Mg<sub>2</sub>TeCl<sub>2</sub> (No. 12) by MS-B86bl -> computed bandgap energy 1.65 eV
(100) Fe<sub>2</sub>Pt<sub>2</sub>PdNi<sub>2</sub> surface (No. 12), slab thickness = 8.1 Å by PBEsol -> γ<sub>surf</sub> 2.51 J m⁻²
Ca<sub>4</sub>Zn<sub>3</sub>Sn (No. 166) by PBEsol (remark: without LO-TO splitting) -> highest optical phonon frequency at Γ 190 cm⁻¹
(100) PbO<sub>2</sub> surface (No. 62), slab thickness = 4.1 Å by PBEsol+D3(BJ) -> ionization potential 7.08 eV
CaY<sub>2</sub>AlO (No. 123), neutral missing oxygen atom, 30-atom host supercell, chemical potentials taken from the elemental phases by HSE06 (remark: doubtful: it includes the strain energy of another functional's geometry) -> ΔE<sub>f</sub> 6.91 eV
Zr<sub>2</sub>Ru<sub>3</sub>In (No. 123) by r2SCAN -> unit-cell parameter a 3.256 Å, c lattice constant 9.630 Å
Y4ScSe7 (Cm), S substituting for Se (site 5 of 7), 1 in 21 by PBEsol -> density of states N(E) averaged over approximately E<sub>F</sub> ± 0.4 eV 0.232 states/eV per atom
(110) Ti<sub>5</sub>Pd surface (No. 123), slab thickness = 6.1 Å by HSE06 -> computed bandgap energy 0.00 eV
La<sub>2</sub>NiAl<sub>4</sub>Ge<sub>2</sub> (No. 139), yttrium on the lanthanum site, 1/8 substitution by HSE06 -> density of states N(E) averaged over approximately E<sub>F</sub> ± 0.4 eV 0.325 states/eV per atom
MgZn<sub>2</sub>F<sub>6</sub> (No. 162) by r2SCAN -> orientationally averaged effective hole mass (harmonic average) 2.235 mₑ
NiCu (R-3m), (10-11) surface, 4.3 Å film by r2SCAN -> net magnetization 0.40 μ_B/atom
RbKCl<sub>2</sub> (No. 225) by OFR2 -> orientationally averaged effective hole mass (harmonic average) 1.544 mₑ
MgZn4O5 (Immm), (010) surface, 6.4 Å film by LDA (VWN) -> computed bandgap energy 1.18 eV [measured: Zn0.8Mg0.2O (alloy, wurtzite, P63mc): optical gap 3.75 eV (film, 300 K, nominal composition, Mg fraction 0.1725 by EDX, Tauc plot of absorption)]
trirutile-type NiTa<sub>2</sub>O<sub>6</sub> by r2SCAN -> max. atomic spin moment m<sub>s</sub> 1.669 Bohr magnetons [measured: ordered moment 1.6 μB (for Ni, 1.5 K, neutron powder diffraction)]
Cu<sub>5</sub>Si<sub>2</sub>S<sub>7</sub> (No. 1), arsenic on the silicon site, 1/4 substitution by r2SCAN -> substitution energy 2.06 eV
BaVSn2F8 (P-1), (110) surface, 10.4 Å film by r2SCAN -> average distance from each atom to its closest neighbor 2.115 Å, separation of the film's two opposite outermost atomic planes 9.584 Å, closest atom–atom distance 1.911 Å